DFT (PBE) predicts that Pb₂TiSnO₆ [P4/mmm, no. 123] has a heat of formation of -1.79 eV/atom.
r2SCAN+rVV10 gives h-BN [P6₃/mmc, no. 194] (under uniaxial strain of +1% in the [0001] direction) an atomic volume of 8.9 Å³/atom. As measured, unstrained BN (P63/mmc) has a volume of 9.04 Å³/atom (diffraction).
DFT (PBEsol) gives Ta₄Co₆RhCu [Cm, no. 8] ((100)-plane biaxial strain: -0.8%) a total magnetic moment per atom of 0.19 μ_B/atom.
DFT (PBEsol) gives AlPO₄ [I-4, no. 82] (remark: without LO-TO splitting) a highest optical phonon frequency at Γ of 1093 1/cm.
r2SCAN meta-GGA gives KBiHf2O6 [Pmm2] (+1.5% uniaxial strain along [010]) a unit-cell parameter a of 4.067 angstrom, a b of 8.400 angstrom, a length of lattice vector c of 4.125 angstrom, a crystallographic density D_x of 8.261 g/cm3, a mean NN distance of 2.145 angstrom and a shortest center-to-vertex distance in the Hf coordination polyhedron of 1.989 angstrom.
PET-OMat-S (machine-learned potential) gives Hg₃SeTe₂ [C222, no. 21] an atomic volume of 31.0 Å³/atom.
DFT (PBEsol) predicts that Na2Cu2TeO6 [C2/m] (+1.5% uniaxial strain along [001], other dimensions held) has a total magnetic moment per atom of 0.00 μ_B/atom.
DFT (PBEsol) gives Nd₂CuO₄ [I4/mmm, no. 139] a near-Fermi-level density of states (DOS, window half-width ≈ 0.2 eV) of 1.686 states/eV per atom, a spin polarisation of the electronic states near the Fermi level of 95.46 % and a highest spin magnetic moment among all atomic sites of 2.750 Bohr magnetons. When it is measured, the ordered moment is 1.3 μB (for Nd, 0.4 K, neutron diffraction).
MEAM (force field) predicts that Mn₃Fe₂Ni₅ [P4/mmm, no. 123] has an atomic volume of 11.7 Å³/atom.
mBJ gives Mg₂HfSiO₆ [R3, no. 146] (remark: doubtful) a harmonic mean of the directional hole effective masses of 3.266 m0.
DFT-LDA predicts that SrNiSnH [P4/nmm, no. 129] (+2.4% (100) biaxial strain, out-of-plane dimension fixed) has a mean NN distance of 2.476 angstrom, a shortest center-to-vertex distance in the Ni coordination polyhedron of 2.476 angstrom and a distance from Ni to its farthest first-shell neighbor of 2.488 angstrom.
r2SCAN meta-GGA predicts that CaHgOS [P6₃mc, no. 186] ((0001)-plane biaxial strain: -0.8%) (remark: without LO-TO splitting) has a highest optical phonon frequency at Γ of 532 1/cm.
DFT (PBE) predicts that Mo₄CoNi [R-3m, no. 166] (at a pressure of 6 GPa) has a total magnetic moment per atom of 0.00 μ_B/atom.
LDA (VWN) gives NbWS₃Se [P3m1, no. 156] a calculated energy gap of 0.00 eV.
r2SCAN meta-GGA predicts that B₄N₃P [Cm, no. 8] ([010]–[100] shear strain: +1.2%) has a calculated energy gap of 1.68 eV.
DFT (PBEsol) gives CoAg [R-3m, no. 166] (at a pressure of 9 GPa) a calculated energy gap of 0.00 eV.
PBEsol+U predicts that La₂ScFeO₆ [R-3, no. 148] (at a pressure of 10 GPa) has a highest spin magnetic moment among all atomic sites of 4.059 Bohr magnetons.
PW91 gives trigonal Se [P3₁21, no. 152] a calculated smallest direct gap of 1.065 eV. Measurements on Se (P3121) find a smallest direct gap of 1.95 eV (at an unstated temperature).
DFT (PBEsol) gives Pb₆SSe₂Te₃ [P3m1, no. 156] a heat of formation of -0.22 eV/atom.
HSE06 hybrid DFT predicts that HfTiO₄ [Cmmm, no. 65] has a calculated energy gap of 3.73 eV. Experiment gives HfTiO4 (orthorhombic, Pbcn) an optical gap of 3.42 eV (nanostructure, nanocrystalline sputtered film, allowed indirect transition, optical transmission).
DFT (PBEsol) gives rhombohedral BaTiO3 [R3m] (+3% biaxial strain in the (0001) plane) a CBM effective mass of 2.21 m0. As measured, unstrained BaTiO3 (P4mm) has an electron mass of 6.5 m_e.
PBE+U gives elpasolite K₂NaCrF₆ an atomic volume of 15.0 Å³/atom. Measurements on it find a volume of 14.17 Å³/atom (293 K, diffraction).
DFT (PBEsol) predicts that Co [Im-3m, no. 229] has an atomic volume of 10.5 Å³/atom. Experiment gives Co (Fm-3m) a volume of 11.17 Å³/atom (diffraction).
DFT (PBE) predicts that Sr2H3I [P-3m1] (remark: without LO-TO splitting) has a highest optical phonon frequency at Γ of 923 1/cm.